{"formula": "Pt3TlAs", "sg": "P4/nmm", "case": "(201) face", "xc": "r²SCAN+rVV10", "work function [eV]": 4.7}
{"formula": "Sc4Pt3Cu", "sg": "Pm", "xc": "r²SCAN", "net magnetic moment [μB per atom]": 0.0}
{"formula": "chalcopyrite copper aluminum diselenide", "sg": "I-42d", "measured": "band gap = 2.67 eV (295 K), band gap = 2.7 eV (chalcopyrite, direct)", "xc": "HSE06", "calculated least direct gap [eV]": 2.34, "calculated band gap with spin-orbit coupling [eV]": 2.29}
{"formula": "Lu3S4", "sg": "I4/mmm", "xc": "r²SCAN", "elongation of the equilibrium shape": 1.27, "flatness of the equilibrium shape": 1, "share of the equilibrium shape on its main form of face [%]": 72, "mean surface energy of the equilibrium shape [J/m²]": 0.642, "formation energy of a 5 nm particle [eV per atom]": -2.117, "sphericity of the equilibrium shape": 0.80}
{"formula": "Y4N3", "sg": "C2/m", "case": "(31-1) surface", "xc": "r²SCAN", "surface energy [J/m²]": 1.1}
{"formula": "CaSn(BO3)2", "sg": "R-3", "xc": "r²SCAN, without spin-orbit coupling, over all directions", "mean electron effective mass [electron masses]": 0.72}
{"formula": "SrAl4O7", "sg": "C2/c", "xc": "r²SCAN+U ΔSCF, scaled to measurement", "estimated energy of Ce³⁺'s lowest 4f-5d absorption [eV]": 3.98}
{"formula": "CdZn2Se3", "sg": "Cc", "case": "Cu_Cd", "xc": "the study of a defect (r²SCAN+rVV10, against HSE06's band edges, with one trapped carrier's self-interaction removed)", "defect's formation energy in mid-gap, under the growth that favours it [eV]": 0.32, "defect's formation energy in mid-gap on its cheapest site, under the growth that favours it [eV]": 0.32}